{"formula": "CuGa5Se4", "sg": "I-4", "xc": "r2SCAN+rVV10", "bulk modulus [GPa]": 47}
{"formula": "triclinic Ag15AsHgMoO16S2Te4", "sg": "No. 1", "xc": "r2SCAN meta-GGA", "bulk modulus [GPa]": 40}
{"formula": "tetragonal As2BaPrRu4Si2", "sg": "No. 123", "xc": "r2SCAN meta-GGA", "bulk modulus [GPa]": 104}
{"formula": "rhombohedral Hf2N10Zr7", "sg": "No. 166", "xc": "r2SCAN meta-GGA", "bulk modulus [GPa]": 238}
{"formula": "Y4ThN5", "sg": "R-3m", "xc": "r2SCAN meta-GGA", "bulk modulus [GPa]": 168}
{"formula": "triclinic As4Li3O12", "sg": "No. 2", "xc": "r2SCAN+rVV10", "bulk modulus [GPa]": 103}
{"formula": "orthorhombic BrH2I", "sg": "No. 31", "xc": "r2SCAN+rVV10", "bulk modulus [GPa]": 7}
{"formula": "triclinic Na17Li3H2(CH3)2(CN2)8", "sg": "No. 1", "xc": "r2SCAN+rVV10", "bulk modulus [GPa]": 38}
{"formula": "KIn3As2Se2", "sg": "I-4m2", "xc": "r2SCAN+rVV10", "bulk modulus [GPa]": 40}
{"formula": "Mn3Co2As5", "sg": "R-3m", "xc": "r2SCAN meta-GGA", "bulk modulus [GPa]": 107}
{"formula": "triclinic AuBi4Mo2O16Re", "sg": "No. 1", "xc": "r2SCAN meta-GGA", "bulk modulus [GPa]": 31}
{"formula": "monoclinic potassium thorium phosphate (KTh2(PO4)3)", "sg": "No. 15", "xc": "r2SCAN meta-GGA", "bulk modulus [GPa]": 93}
{"formula": "hexagonal B3Ba7O13PTe", "sg": "No. 186", "xc": "r2SCAN meta-GGA", "bulk modulus [GPa]": 51}
{"formula": "tetragonal niobium-germanium (Nb3Ge)", "sg": "No. 86", "xc": "r2SCAN meta-GGA", "bulk modulus [GPa]": 185}
{"formula": "tetragonal BPd4", "sg": "No. 91", "xc": "r2SCAN meta-GGA", "bulk modulus [GPa]": 168}
{"formula": "La5Se7", "sg": "C2/m", "xc": "r2SCAN meta-GGA", "bulk modulus [GPa]": 59}
{"formula": "orthorhombic zirconium diarsenide (ZrAs2)", "sg": "No. 58", "xc": "r2SCAN meta-GGA", "bulk modulus [GPa]": 110}
{"formula": "Tb5ZrN6", "sg": "C2/m", "xc": "r2SCAN meta-GGA", "bulk modulus [GPa]": 187}
{"formula": "cubic CuGe6Mn4Ni6", "sg": "No. 229", "xc": "r2SCAN meta-GGA", "bulk modulus [GPa]": 125}
{"formula": "monoclinic Be2N3P", "sg": "No. 9", "xc": "r2SCAN meta-GGA", "bulk modulus [GPa]": 231}
{"formula": "tetragonal bismuth(III) oxide (Bi2O3)", "sg": "No. 129", "xc": "r2SCAN+D4", "bulk modulus [GPa]": 58, "observed": "Bi2O3 (alpha, monoclinic, P21/c): bulk modulus 85.4 GPa (powder, 300 K, high-pressure synchrotron XRD)"}
{"formula": "trigonal NaPt8", "sg": "No. 164", "xc": "r2SCAN meta-GGA", "bulk modulus [GPa]": 229}
{"formula": "orthorhombic AgAlCd2S4", "sg": "No. 31", "xc": "r2SCAN+rVV10", "bulk modulus [GPa]": 67}
{"formula": "hexagonal GaGeTi4", "sg": "No. 187", "xc": "r2SCAN meta-GGA", "bulk modulus [GPa]": 133}